First-principles data

B1 Ga1 P2 [P-4m2] by LDA → bulk modulus 122 GPa
Pd2 Si1 [Fm-3m] by GGA-PBEsol → bulk modulus 182 GPa
As1 Ga3 In3 P5 [P3m1] by GFN1-xTB (tight binding) → bulk modulus 67 GPa
In2 O3 [P-3m1] by vdW-DF-C09 → bulk modulus 154 GPa [experimental value: In2 O3 (Ia-3): bulk modulus 184 GPa (powder, synchrotron XRD in diamond anvil cell at room temperature)]
Ge5 Si9 [R3m] by Tersoff (force field) → bulk modulus 89 GPa
Co1 Ni4 Si10 [Immm] by PET-OMat-S (machine-learned potential) → bulk modulus 144 GPa
As2 B3 Ga1 Sb2 [P3m1] by SevenNet-0 (machine-learned potential) → bulk modulus 94 GPa
SnC [P63mc] by GGA-PBEsol → bulk modulus 135 GPa
TaSiC2 [P63mc] by PET-MAD-S 1.6 (machine-learned potential) → bulk modulus 207 GPa
Li1 P2 Y1 Zn1 [Pmmm] by PET-OMAD-S (machine-learned potential) → bulk modulus 80 GPa
Ag1 Cl4 Cu3 [P-43m] by GGA-PBEsol → bulk modulus 56 GPa
N8 Si3 Zr3 [R3] by MACE-MPA-0+D3(BJ) (machine-learned potential) → bulk modulus 146 GPa
ordered Cd0.5Zn0.5O [P3m1] by LDA → bulk modulus 130 GPa
Ga1 Lu1 O3 [R3] by PET-MAD-S 1.6 (machine-learned potential) → bulk modulus 153 GPa
CuAu-ordered In0.5Ga0.5Sb by PET-OMat-S (machine-learned potential) → bulk modulus 39 GPa
ordered AlSe0.5S0.5 [Pmn21] by GGA-PBE → bulk modulus 34 GPa
LaZrFe4Si4 [C2/m] by SevenNet-0 (machine-learned potential) → bulk modulus 155 GPa
In1 N1 by PBE+D3(BJ) → bulk modulus 131 GPa [experimental value: bulk modulus 140 GPa (wurtzite, X-ray)]
ordered NbAs0.75P0.25 [C2] by PET-MAD-S 1.6+D3(BJ) (machine-learned potential) → bulk modulus 165 GPa
CsCl-type LiAg by GGA-PBEsol → bulk modulus 52 GPa
NiZr [Pm-3m] by GGA-PBE → bulk modulus 138 GPa
AgHg2N [P4/mmm] by GGA-PBEsol → bulk modulus 42 GPa
BaHf2W2S6 [P4/mmm] by PET-OMAD-S (machine-learned potential) → bulk modulus 100 GPa
cassiterite (SnO2), P = 8 GPa by MACE-MPA-0+D3(BJ) (machine-learned potential) → bulk modulus 230 GPa [experimental value: SnO2 (P42/mnm) at ambient pressure: bulk modulus 212.3 GPa (adiabatic)]